Computed values

Formula	Symmetry	System	Theory	Remark	Average volume per atom [Å³ per atom]	measured
Mg4In3Sn	P4/mmm	-	PBEsol+D3(BJ)	-	21.4	-
O₄Sr₃Zn	Amm2, #38	-	rigid-ion Morse (force field)	-	20.2	-
K2NiF4-type CrO₄Sr₂	-	spins parallel	GGA-PBEsol	-	12.6	CrO4Sr2 (Pna21): volume 14.80 Å³/atom (diffraction)
Hg₄PbSe₂Te₃	I4̄m2, #119	-	GGA-PBEsol	-	34.3	-
La₄Mg₄N₄O₃S	Cm, #8	+3% biaxial strain in the (001) plane	GGA-PBEsol	-	17.4	-
Al₃As₇In₂Sc₂	Cm, #8	-	PET-OMat-S (machine-learned potential)	-	20.9	-
Ge₂NiRuSi₂	R3̄m, #166	-	SevenNet-l3i5 (machine-learned potential)	-	15.2	-
C₇H₅IO₂	P2₁, #4	-	r2SCAN+rVV10	-	11.5	volume 11.98 Å³/atom (153 K, diffraction)
MgPb₄S₃Se₂	R3m, #160	-	r²SCAN	-	33.1	-
CeCu₂Si₂	I4/mmm, #139	-	GGA-PBEsol	-	15.9	volume 16.59 Å³/atom (198 K, diffraction)
V2Co3Ni	C2	-	SOGGA11	-	12.0	-
PbRu2S6	P-31m	at 6 GPa	r²SCAN	-	17.8	-
hcp Ni	P6₃/mmc, #194	-	rev-vdW-DF2	-	10.7	Ni (Fm-3m): volume 10.94 Å³/atom (diffraction)
Al₂TaZn	P4/mmm, #123	-	BEEF-vdW	-	15.7	-
GePb₄S₄Se	R3m, #160	-	HSE	-	25.8	-
double perovskite Ba₂MnO₆W	-	-	MS2	not the ground state	13.7	-